Crystal	Space group	Case	Method	Remark	Result	experiment
trigonal SrIrRhO6	P-31m	-	PBEsol	-	cell length a 5.249 angstrom; unit cell dimension c 10.30 angstrom; calculated density 6.471 g/cm3; mean nearest-neighbour distance 2.006 angstrom	-
PbMg2Se2Te	Immm	+1.5% uniaxial strain along [001]	r2SCAN	-	directional harmonic mean hole mass ⟨1/m_h*⟩⁻¹ 0.150 m_e; strain energy E_s 1.571 meV per atom; uniaxial stress σ (positive in tension) 1.302 GPa	-
Ba3Ta2CrO9	P-3m1	-	vdW-DF-cx	-	net spin moment 0.13 μB/atom	-
monoclinic MnIrO4	P2/m	-	mBEEF	doubtful	N(E) within ~0.2 eV of E_F 0.363 states/eV per atom; spin polarization P close to the Fermi level 58.16 %; largest local magnetic moment (spin contribution) 3.003 Bohr magnetons	-
orthorhombic Cu5Sn	Cmmm	in the unit cell of Ni5Sn	PBEsol	-	N(E) within ~0.2 eV of E_F 0.275 states/eV per atom	-
tetragonal zirconium digermanide	P4/nmm	-	LDA	doubtful: it includes the strain energy of another functional's geometry	E_f -0.43 eV atom⁻¹	-
monoclinic Cr3SnO8	P2	-	PET-OMat-S (machine-learned potential)	-	Voigt–Reuss–Hill shear modulus 90.22 GPa; isotropic Young's modulus in the Voigt–Reuss–Hill (VRH) scheme 230.9 GPa; Poisson's ratio (Hill) 0.280; aggregate compressional wave velocity V_P 7.476 km s⁻¹; v_t (polycrystal) 4.136 km s⁻¹; Debye temperature from elastic constants 625.2 K	-
rocksalt potassium bromide	Fm-3m	-	HSE06	-	calculated direct gap E_g,dir 5.545 eV	band gap = 7.4 eV
trigonal InScN2	P3m1	-	LDA	-	electron band mass 0.14 m_e	-
Fe2Si8As3P5	P1	P1 order with 53% unlike pairs	r2SCAN	-	calculated direct gap E_g,dir 1.343 eV	-
tetragonal ZnV2O4	I4_1/amd	+3% equibiaxial strain in (100), other strain components zero	BEEF-vdW	-	net spin moment 0.00 μB/atom	-
B31 rhodium monogermanide	-	-	r2SCAN	-	volume per atom 15.1 Å³/atom	volume = 15.01 Å³/atom (diffraction)
rhombohedral TcCuF6	R-3	(0001) in-plane biaxial strain of +1.5%	PBEsol	-	volume per atom 12.6 Å³/atom	-
orthorhombic TiMoSe4	Cmm2	in the unit cell of WMoSe4	SCAN+rVV10	-	N(E) within ~0.2 eV of E_F 0.492 states/eV per atom	-
orthorhombic Ta3Nb2Ni	Cmmm	in the unit cell of Ta3V2Ni	vdW-DF	-	N(E) within ~0.2 eV of E_F 0.785 states/eV per atom	-
trigonal YGeTaO6	P312	(0001) in-plane biaxial strain of -3%	HSE06	-	lowest photon energy hν with α ≥ 10 μm⁻¹ 6.059 eV; reflectance at 589 nm 10.85 %; 589 nm refractive index 1.983; k (589 nm) 0.000; 193 nm refractive index 2.829; k (193 nm) 0.542	-